1. HfSeS [P-3m1], 2:2 superlattice: PBE+D3(BJ) V/N 22.9 Å³ per atom
2. ordered AlSb0.5As0.5 [Pmc21], 1:1 superlattice: PBE harmonic mean of the directional hole effective masses 0.227 m0
3. Ga2AlInAs2Sb2 [Pm], 3 + 3 superlattice: PBEsol crystal density 5.203 g/cm^3, average nearest-neighbor distance ⟨dNN⟩ 2.521 angstrom, a 7.325 angstrom, length of lattice vector b 4.250 angstrom, cell length c 20.75 angstrom, conventional unit cell angle β 90.11 degrees
4. In2Al4As4BiP [P3m1], 1:1 superlattice: LAK (remark: doubtful: it includes the strain energy of another functional's geometry) formation energy from the elements -0.38 eV/atom
5. TaWCN [P3m1]: PET-OMat-S (machine-learned potential) formation energy from the elements -0.38 eV/atom
6. In2SeS, sheet, two layers, turned 180°, Se over In: LDA (remark: doubtful) EA 5.20 eV
7. PtCu [P4/mmm], 3:3 superlattice: PBE ρλ product along [001] 12.17 10⁻¹⁶ Ω m²
8. CoNiY [Imma]: RPBE theoretical Eg 0.00 eV
9. Bi2Mg2Ca [P-3m1]: PET-OMat-S (machine-learned potential) formation energy from the elements -0.51 eV/atom
10. HfTiPdZn [P4mm], 1 + 1 superlattice: PBEsol DOS near EF (about ±0.4 eV) 0.924 states/eV per atom
11. Hf2CN [R-3m]: SCAN DOS near EF (about ±0.4 eV) 0.226 states/eV per atom
12. B2 AuMg [Pm-3m]: PBEsol V/N 17.2 Å³ per atom [experimental value: volume 17.31 Å³/atom (diffraction)]
13. ordered CdS0.5Te0.5 [P-4m2]: PBE+D3(BJ) (remark: doubtful: it includes the strain energy of another functional's geometry) formation energy from the elements -0.47 eV/atom
14. LaCeBr6 [P-6]: PBE V/N 32.0 Å³ per atom
15. zirconium monochloride, freestanding sheet, 2L, θ = 180°, Cl atop Zr: PBE+D2 (remark: doubtful) DOS near EF (about ±0.2 eV) 0.243 states/eV per atom
16. BiSbSeTe2, freestanding sheet, parallel-stacked bilayer, Te on top of Sb: PBE+D3 theoretical direct gap Eg,dir 0.578 eV
17. NbTaNa2O6 [R3]: PBE (remark: doubtful) harmonic mean of the directional hole effective masses 3.410 m0
18. hexagonal Na3Bi [P63/mmc]: PBEsol V/N 30.5 Å³ per atom
19. CdSnRb2I6 [P4/m]: PBE crystal density 4.332 g/cm^3, average nearest-neighbor distance ⟨dNN⟩ 3.209 angstrom, a 8.395 angstrom, cell length c 6.329 angstrom, avg. distance from Rb to its 8 NNs 4.012 angstrom
20. platinum diselenide, freestanding sheet, untwisted bilayer, Se over a subsurface Se site of the other layer: PBE+D3(BJ) EA 4.58 eV
21. NiRu2 [P-3m1]: PBEsol DOS near EF (about ±0.4 eV) 1.300 states/eV per atom
22. GeScSbSe4, freestanding sheet, 2L, θ = 180°, Se atop Se: PBE+D3(BJ) (remark: doubtful) EA 4.85 eV
23. FeCoNi [I4mm]: r2SCAN+rVV10 total magnetic moment per atom 1.76 μB/atom [experimental value: Fe0.333Co0.333Ni0.333 (alloy, Fm-3m): saturation moment per atom 1.702 μB (5 K, SQUID magnetometry)]
24. ordered Al0.5Ga0.5As [P3m1], 3:3 superlattice: GFN1-xTB (tight binding) V/N 22.8 Å³ per atom